monoclinic Sr3Cr2O8 (#5), neutral Sr monovacancy (8-fold site), 26-atom host supercell / PBEsol+DMFT / largest persistent d-electron local moment in the paramagnet: 1.032 μB / highest instantaneous on-site magnetic moment of the d electrons: 1.829 μB
rhombohedral Sc2Fe3Ir (#166), Mn on the Fe site, site fraction 1/12 / DFT (PBEsol) / ΔE_sub: 0.15 eV
orthorhombic Ir4RhCu2 (#71) / PET-OMAD-S (machine-learned potential) / G_Hill: 136.6 GPa / modulus of elasticity (Hill average): 353.9 GPa / frequency of the highest optical mode at Γ in the computed cell: 232.5 cm⁻¹ / Poisson's ratio from the Hill-averaged bulk and shear moduli: 0.295 / isotropic aggregate VP: 5.132 km s⁻¹ / polycrystalline shear wave velocity: 2.768 km s⁻¹
trigonal Ba3Sr2In4 (10-11) surface (#164), 13.8-Å-thick slab / HSE06 hybrid DFT / DOS within ~0.2 eV of EF: 0.542 states/eV per atom
monoclinic Pd8AuIn2 (110) surface (#12), 7.7-Å-thick slab / r2SCAN meta-GGA / E_surf: 1.56 J/m^2
hexagonal RuB (#187), Mo on the Ru site, site fraction 1/18 / SG4 / DOS within ~0.4 eV of EF: 0.344 states/eV per atom
monoclinic Fe3Ni7 (#12) / DFT (PBEsol) / total magnetic moment per atom: 1.25 Bohr magnetons per atom; vs measured: Fe0.3Ni0.7 (alloy, Fm-3m): saturation moment per atom 1.26 μB (magnetisation)
tetragonal AgCu2I4 (#82), neutral Ag monovacancy, 35-atom host supercell / DFT-LDA / DOS within ~0.4 eV of EF: 0.865 states/eV per atom